Simulation summary

Task: estimate the PBE result for Al5GaP6 (P31m, trigonal).
Answer: mean electronic relative permittivity 8.539 and long-wavelength refractive index (mean over directions) 2.922

Task: estimate the r2SCAN result for a two-dimensional (2D) nanosheet of CeLaTe6 (Amm2, orthorhombic) (number of layers: 2).
Answer: largest spin moment on one atom 0.843 μB

Task: estimate the PBEsol result for CoPtNiAl3(010) surface (Amm2, orthorhombic) (thickness t = 6.2 Å).
Answer: mean distance to the nearest neighbour 2.467 Å, distance between the film's outermost nuclei 4.401 Å and shortest distance between two atoms 2.411 Å

Task: estimate the MACE-MPA-0 (machine-learned potential) result for the neutral V_Al defect (next to 10 Al and 2 Zn) in Zn2Al5 (C2/m, monoclinic) (supercell of 35 atoms, under zinc-rich conditions).
Answer: formation energy 0.55 eV

Q: What does PET-MAD-S 1.6+D3(BJ) (machine-learned potential) give for PbTiCl6 (R3, rhombohedral)?
A: The lowest optical phonon at the zone centre (negative if imaginary) is 43.46 cm⁻¹.

Q: What does PBE give for TaNbO5 (P21/m)?
A: The lattice constant a is 3.871 Å, the lattice constant b is 7.753 Å and the lattice constant c is 6.824 Å.

Task: estimate the LDA result for Ba2HfO4 (I4/mmm, tetragonal) (remark: doubtful: it includes the strain energy of another functional's geometry).
Answer: formation energy -3.63 eV per atom

Task: estimate the rev-vdW-DF2 result for SnSb2Te4 (R-3m, rhombohedral).
Answer: lattice constant a 4.365 Å, lattice constant c 41.55 Å, density 6.341 g/cm³, mean distance to the nearest neighbour 3.084 Å and mean spacing of the layers 13.85 Å
Experiment gives SnSb2Te4 (R-3m) a = 4.298, c = 41.57 Å (X-ray diffraction) and a density of 6.493 g/cm³ (trigonal, calculated from lattice parameters).

Task: estimate the PBE+D3(BJ) result for a two-dimensional (2D) nanosheet of In2SeS (P-3m1, trigonal) (1 layer thick).
Answer: cleavage energy 0.30 J/m²

Q: What does LDA give for dinickel boride (I4/mcm, tetragonal)?
A: The volume is 8.2 Å³ per atom.
In experiments on it, the volume is 8.82 Å³/atom (diffraction).

Q: What does LDA give for a sheet of MgGeTi2O6 (remark: doubtful: it includes the strain energy of another functional's geometry)?
A: The energy of mixing from GeTiO3 and MgTiO3 as such sheets is -33.68 meV/atom.

Task: estimate the PBEsol result for Ni3Sn2Bi2(001) surface (C2/m, monoclinic) (thickness t = 15.7 Å).
Answer: work function 4.18 eV

Q: What does rev-vdW-DF2 give for a two-dimensional (2D) nanosheet of CuSnO2 (P4mm, tetragonal) (number of layers: 3) (remark: doubtful)?
A: The density of states within about 0.2 eV of the Fermi level is 0.302 states/eV per atom.

Q: What does HSE06@PBE give for a sheet of Sn2ZrPtTe2S2Se4?
A: The calculated band gap is 0.53 eV.

Q: What does PBE give for NbSiC2(11-20) surface (R3m, rhombohedral) (thickness t = 8.0 Å)?
A: The density of states within about 0.2 eV of the Fermi level is 0.279 states/eV per atom.

Task: estimate the PBEsol result for the (100) surface of NiAgCu2 (I-4m2) (7.4 Å film).
Answer: density of states within about 0.2 eV of the Fermi level 0.624 states/eV per atom

Q: What does PBEsol give for InGaO3 (R32, rhombohedral)?
A: The lattice constant a is 5.272 Å and the lattice constant c is 13.89 Å.

Task: estimate the LAK result for Sn3Si (I-42d, tetragonal) (remark: doubtful: it includes the strain energy of another functional's geometry).
Answer: energy of mixing from Sn and Si in the I41/amd structure 112.5 meV/atom

Q: What does PBE give for a thin film exposing the (11-20) face of LiPd (roughly 10 Å in thickness, outermost Li sites occupied by Ag) (remark: doubtful)?
A: The density of states within about 0.2 eV of the Fermi level is 0.399 states/eV per atom.

Q: What does revPBE give for a neutral C interstitial in TiSiC2 (R3m) (28-atom cell, from the pure elements) (remark: doubtful: it includes the strain energy of another functional's geometry)?
A: The formation energy is 2.78 eV.

Task: estimate the HSE06@PBE result for tetragonal germanium dioxide.
Answer: calculated band gap 3.32 eV
In experiments on it, the band gap is 4.6 eV (rutile, single crystal, spectroscopic ellipsometry).

Task: estimate the HSE06@PBE result for a two-dimensional (2D) nanosheet of BiSbTe3 (C2/m, monoclinic) (1 layer thick).
Answer: ionization potential 5.29 eV

Q: What does PET-OMat-S+D3(BJ) (machine-learned potential) give for the (11-20) surface of Be3ZnS2Te2 (R3m) (9.6 Å film)?
A: The surface energy is 0.57 J/m².

Q: What does optB88-vdW give for YGa4AlN6 (Cm, monoclinic)?
A: The calculated widest gap near the Fermi level is 2.265 eV and the calculated gap between filled and empty levels is 2.265 eV.